Simulation summary

| Compound | Symmetry | Case | Functional | Calculated lowest direct bandgap [eV] | experimental value |
|---|---|---|---|---|---|
| Bi₂MgSe₄ | - | free-standing 2D crystal, using the MgIn₂Se₄ cell parameters | r2SCAN meta-GGA | 1.095 | - |
| cubic strontium titanate | - | +1.5% (001) biaxial strain, out-of-plane dimension fixed | r2SCANh | 3.226 | unstrained SrTiO3 (perovskite, Pm-3m): smallest direct gap 3.75 eV (ellipsometry) |
| trigonal Ga₄Se₃S | P3m1, no. 156 | - | PBE+D3(BJ) | 0.976 | - |
| hexagonal AgK₅S₃ | P6̄2m, no. 189 | - | DFT-LDA | 1.246 | - |
| hexagonal carbon dioxide (CO₂) | P6₂22, no. 180 | - | HSE06 hybrid DFT | 8.619 | - |
| monoclinic Al₃La₃N₂O₆ | Cm, no. 8 | ε_[001] = -1.2%, uniaxial | DFT (PBEsol) | 2.526 | - |
| cubic calcium fluoride (CaF₂) | Fm3̄m, no. 225 | under biaxial strain of -2% in the (001) plane | GW (G0W0@LDA) | 11.41 | unstrained CaF2 (Fm-3m): smallest direct gap 12.1 eV (far-UV reflectance) |
| tetragonal Ca₃H₂I₄ | I4/mmm, no. 139 | - | PBE0@PBE | 4.991 | - |